formula; symmetry; case; method; result; lab value
tin silicide Sn₃Si₁₃; R3m; -; DFT-HSE06; calculated smallest valence-to-conduction band gap at the same k-point 0.876 eV; -
XeF4; I4/m; +1.5% shear strain between [001] and [110]; DD-r²SCANH; calculated smallest valence-to-conduction band gap at the same k-point 8.015 eV; -
Li4HF3; Pm-3m; -; evGW0@PBEsol; calculated smallest valence-to-conduction band gap at the same k-point 11.16 eV; -
yttrium scandium indium nitride Y₆ScInN₈; P2/m; +1.6% uniaxial strain along [100]; evGW0@r²SCAN; calculated smallest valence-to-conduction band gap at the same k-point 1.083 eV; -
BBe₂HO₃; R3̄c; -3% biaxial strain in the (0001) plane; DFT-HSE06; "calculated smallest valence-to-conduction band gap at the same k-point 7.883 eV; harmonic average of the effective mass of holes over crystal directions 1.403 m₀; strain energy Es 24.83 meV/atom; average in-plane normal stress (+ tensile, − compressive) -14.10 GPa"; -
β-SeSn; -; +3% biaxial strain in the (001) plane, other dimensions held; DFT-HSE06; "calculated smallest valence-to-conduction band gap at the same k-point 0.883 eV; harmonic average of the effective mass of holes over crystal directions 0.126 m₀"; "unstrained SeSn (Pnma): hole mass 0.35 m_e (photoemission); unstrained SeSn (orthorhombic layered, Pnma): smallest direct gap 1.06 eV (single crystal, 300 K, spectroscopic ellipsometry)"
gold vanadium fluoride AuVF₆; R3̄; -; DFT-PBEsol; calculated smallest valence-to-conduction band gap at the same k-point 0.711 eV; -
Pb₃STe₂; Immm; -; DFT-HSE06; calculated smallest valence-to-conduction band gap at the same k-point 0.939 eV; -